Simulation summary

Formula & Symmetry & Case & Theory & Remark & Result & measured \\
\hline
CuMn$_2$InS$_4$ & I$\bar{4}$2m & - & PBEsol+U & - & hole mass (harmonic mean over directions) 0.702 m_e; largest spin moment on one atom 4.467 μB & - \\
K$_3$Rh$_3$Te$_5$Se & Cm & - & PBEsol & - & volume 26.5 Å³/atom & - \\
WRuAg$_2$ & Amm2 & - & HSE06 & - & volume 16.3 Å³/atom & - \\
Ta4Au & I4/m & +2% biaxial strain in the (110) plane & PET-OMAD-S (machine-learned potential) & - & lowest optical phonon at the zone centre (negative if imaginary) 89.20 cm⁻¹ & - \\
Zr$_2$Mg & I4/mmm & on the lattice of Zr2Cd & r²SCAN & - & phonon-limited resistivity at 300 K 53.2 μΩ cm & - \\
CsKAg$_2$ZrS$_4$ & P2 & +1.2% biaxial strain in the (010) plane & r2SCAN+D3(BJ)-ATM & - & volume 28.2 Å³/atom & - \\
CsCl-type CaPd & Pm-3m & - & PBEsol & - & bulk modulus 63 GPa & - \\
ZrAuCuIn & F-43m & - & LDA+SOC & - & volume 17.2 Å³/atom & - \\
Cd$_2$SnSSe$_2$ & P3m1 & - & PBEsol & without LO-TO splitting & highest zone-center phonon frequency 222 cm-1 & - \\
KNaCuAs & Ama2 & - & HSE06 & - & computed band gap 1.40 eV & - \\
SnMoS$_2$Se$_2$ & P$\bar{6}$m2 & - & r2SCAN+rVV10 & without LO-TO splitting & highest zone-center phonon frequency 375 cm-1 & - \\
IrPd & P-6m2 & - & r²SCAN & - & phonon-limited resistivity at 300 K 25.2 μΩ cm & - \\
NbMnTe$_4$ & P2/m & - & r2SCAN+rVV10 & - & lowest optical phonon at the zone centre (negative if imaginary) 36.79 cm⁻¹ & - \\
monoclinic MgWO$_4$ & - & +1.6% biaxial strain in the (001) plane & HSE06 & - & computed smallest direct gap 4.894 eV & unstrained MgWO4 (P2/c): band gap 4.95 eV (77 K, excitation threshold of thermally stimulated luminescence) \\
ScAgS$_2$ & R$\bar{3}$m & - & HSE06 & - & computed band gap 2.45 eV & - \\
Mg6TlGaN & F-43m & - & optPBE-vdW & - & volume 18.9 Å³/atom & - \\
LiInO$_2$ & I$\bar{4}$2d & - & MACE-MPA-0 (machine-learned potential) & - & elastic constant C44 43.21 GPa; Poisson's ratio (Hill average) 0.329 & - \\
SrSnSe$_2$ & R$\bar{3}$m & - & PBEsol & - & mean electron effective mass 0.20 m_e & - \\
ordered InP$_{0.5}$As$_{0.5}$ & C2/m & - & r²SCAN & - & mean distance from the In site to its 4 nearest neighbours 2.674 Å & - \\
Ta$_4$Zr$_2$C$_3$ & P3m1 & - & HSE12s+SOC & - & density of states within about 0.2 eV of the Fermi level 0.584 states/eV per atom & - \\
Mg$_2$AgInSe$_4$ & I$\bar{4}$2m & +1.5% biaxial strain in the (100) plane, other dimensions held & HSE06 & without LO-TO splitting & highest zone-center phonon frequency 267 cm-1 & - \\
Rb$_4$Li$_4$Te$_3$Se & I4mm & - & SCAN & doubtful: it includes the strain energy of another functional's geometry & energy of mixing from RbLiTe and RbLiSe in the P4/nmm structure 9.099 meV/atom & - \\
Sn$_2$P$_2$Te$_5$ & P$\bar{3}$m1 & on the lattice of Ge2P2Te5 & LDA & - & lowest optical phonon at the zone centre (negative if imaginary) 45.60 cm⁻¹ & - \\
Ru$_3$Si$_2$ & P$\bar{3}$m1 & - & r²SCAN & - & computed band gap 0.00 eV & - \\